Simulation summary

| crystal | space group | method | result | observed |
|---|---|---|---|---|
| KZnBP2O8 | C2/c, No. 15 | DFT-r2SCAN | band-gap shift per unit pressure 73.8 meV/GPa; calculated dE_g/d ln V -2.84 eV; calculated dE_g^dir/d ln V -2.92 eV; modulus of hydrostatic compression 38.5 GPa | - |
| Tl2NiCl2F2 | C2/m | r2SCAN+U+rVV10 | ⟨μ_spin(Ni)⟩ including induced moments 2 μ_B | - |
| olivine-type lithium manganese arsenate | - | r2SCAN+U | net magnetic moment μ 0.00 μ_B/atom | - |
| Ba2GeSbAs | P21/m | r2SCAN+rVV10 | mean Bader charge on barium atoms 1.31 e; mean Bader charge on germanium atoms -0.28 e; mean Bader charge on antimony atoms -0.99 e; mean Bader charge on arsenic atoms -1.34 e | - |
| tantalum(II) oxide (TaO) | Pm-3m, No. 221 | DFT-r2SCAN | N(E_F) 0.27 per eV per atom | - |
| C26H20N2 | C2, No. 5 | r2SCAN+rVV10 | average volume per atom 9.2 Å^3/atom | volume = 9.93 Å³/atom (150 K, diffraction) |
| YMo2 | Fd-3m, No. 227 | DFT-r2SCAN | calculated E_gap 0.00 eV | - |
| B2SeS2 | I41md | DFT-r2SCAN | band-gap shift per unit pressure -5.6 meV/GPa; calculated dE_g/d ln V 0.42 eV; calculated dE_g^dir/d ln V 0.42 eV; modulus of hydrostatic compression 75.8 GPa | - |
| Na3ScTi2Se6 | C2/m, No. 12 | DFT-r2SCAN | b-axis electron effective mass 0.62 m0; m_e* at 2° from [101] 1.1 m0; m_e* at 3° from [10−1] 10 m0 | - |
| Gd2CI2 | P-3m1, No. 164 | r2SCAN+rVV10 | net magnetic moment μ 0.00 μ_B/atom | - |
| Cs3SrGe2Cl9 | P-3m1 | r2SCAN+rVV10 | mean Bader basin volume V_Bader of Cs 39.5 Å3; mean Bader basin volume V_Bader of Sr 17.7 Å3; mean Bader basin volume V_Bader of Ge 15.6 Å3; mean Bader basin volume V_Bader of Cl 33.1 Å3 | - |
| CaPbCdCl6 | P-31c, No. 163 | r2SCAN+rVV10 | first-neighbor distance r(Cd–Cl) 2.63 Å; first-neighbor distance r(Ca–Cl) 2.72 Å; first-neighbor distance r(Pb–Cl) 2.89 Å | - |